With RPBE, we obtain for a 2D slab of Bi₂Ga₄Se₆Te₃ a mean density of states in a window of roughly ±0.2 eV centred on EF of 0.206 states/eV per atom.

Calculations on MgCd2ZnSe4 (space group I-4) with GLLB-SC yield a direction-averaged hole mass mh (harmonic mean) of 0.354 m0.

With DFT (PBEsol), we obtain for PtTi intermetallic (space group P4/mmm, No. 123) a mass density of 13.16 g/cm³, an average nearest-neighbor distance ⟨dNN⟩ of 2.733 Å, a unit-cell parameter a of 3.343 Å, a c lattice constant of 2.741 Å and a ⟨d⟩ from the Ti site to its 10 NNs of 2.735 Å.

With MACE-MPA-0 (machine-learned potential), we obtain for altaite (PbTe) (ε_biax = -1.5% in the (110) plane) a volume of 35 Å³/atom. Measurements on unstrained PbTe (Fm-3m) find a volume of 33.60 Å³/atom (diffraction).

With MACE-MPA-0 (machine-learned potential), we obtain for LaY₂TiO₆ (lanthanum yttrium titanium oxide) (space group P3m1, No. 156) a volume of 14 Å³/atom.

With LAK, we obtain for SnPbGe2 (space group Pmn21) a mean density of states in a window of roughly ±0.2 eV centred on EF of 0.052 states/eV per atom.

With DFT (PBEsol), we obtain for VPb3 (space group Pm-3n) a mass density of 10.92 g/cm³, an average nearest-neighbor distance ⟨dNN⟩ of 3.033 Å, a unit-cell parameter a of 5.892 Å and a ⟨d⟩ from the Pb site to its 14 NNs of 3.424 Å.

Calculations on BaPbZr₂O₆ (barium lead zirconium oxide) (space group Pmm2, No. 25) (ε_biax = -2% in the (001) plane) with MACE-MPA-0 (machine-learned potential) yield a volume of 15 Å³/atom.

Calculations on a 2D slab of CaSnO₂ (calcium tin oxide) (biaxially strained in plane by -1.6%) with DFT (PBE) yield an E_vac − E_VBM of 3.8 eV.

With GW (G0W0 from PBE), we obtain for ordered Sc₀.₅In₀.₅N (space group P4/mmm, No. 123) a theoretical Eg of 0.8 eV.

With DFT (PBEsol), we obtain for SrBaMn2O5 (space group Pmmm) a volume of 13 Å³/atom.

Calculations on Mn₂AlAs₃ (manganese aluminum arsenide) (space group P-6m2, No. 187) (9 GPa) with r2SCAN meta-GGA yield a magnetization M of 0.8 μB per atom.

With r2SCAN meta-GGA, we obtain for ZrS₂ (zirconium sulfide) (space group I4₁/amd, No. 141) a volume of 24 Å³/atom.

With MACE-MPA-0 (machine-learned potential), we obtain for Ca₂Mn₂O₅ (calcium manganese oxide) (space group Pbam, No. 55) (remark: not the ground state) a volume of 12 Å³/atom.

With DFT (PBEsol), we obtain for TiWO₅ (titanium tungsten oxide) (space group I4mm, No. 107) (in the SnWO₅ lattice) an average nearest-neighbor distance ⟨dNN⟩ of 1.884 Å and a ⟨d⟩ from the Ti site to its 5 NNs of 1.947 Å.

With DFT (PBE), we obtain for SrHfO₃ (strontium hafnium oxide) (space group Pm-3m, No. 221) (in the SrTiO₃ lattice) a low-frequency dielectric constant of 198. Measurements on unstrained SrHfO3 (Pnma) find a static permittivity of 31 (ceramic, at 1 MHz).

With HSE06 hybrid DFT, we obtain for ZrV₂SSe₅ (space group P3m1, No. 156) a theoretical Eg of 0.0 eV.

Calculations on CaZnBiF (calcium zinc bismuth fluoride) (space group P4/nmm, No. 129) with DFT (PBEsol) yield a volume of 20 Å³/atom.

With DFT-LDA, we obtain for a 2D slab of ZrSeTe (biaxially strained in plane by +2%) a mean density of states in a window of roughly ±0.2 eV centred on EF of 0.185 states/eV per atom, an E_strained − E_unstrained of 5.925 meV/atom and an avg. in-plane σ2D (tension > 0) of 1.283 N/m.

With DFT (PBE), we obtain for Mn6RuPdN2 (space group P4/mmm) (-0.75% biaxial strain in the (001) plane) (remark: doubtful) a relative change in the (001) interplanar spacing of 0.406 %.

Calculations on ordered Na₀.₂₅Rb₀.₇₅H (space group Pmmm, No. 47) (ε_[010] = +1%, uniaxial) with DFT (PBE) yield a theoretical Eg of 2.4 eV.

With revPBE, we obtain for InBP₂ (space group P3m1, No. 156) a volume of 19 Å³/atom.

With PET-MAD-S 1.6 (machine-learned potential), we obtain for ZrTi₃V₂N₆ (zirconium titanium vanadium nitride) (space group Pmm2, No. 25) (ε_biax = +0.8% in the (001) plane) a volume of 10 Å³/atom.

With DFT (PBE), we obtain for AuSn₈Sb (gold tin antimonide) (space group C222, No. 21) ((100) in-plane biaxial strain of +4.5%, no out-of-plane cell relaxation) an average nearest-neighbor distance ⟨dNN⟩ of 3.002 Å, a smallest first-neighbour distance of tin of 2.954 Å and a first-shell Sn bond distance (max.) of 3.408 Å.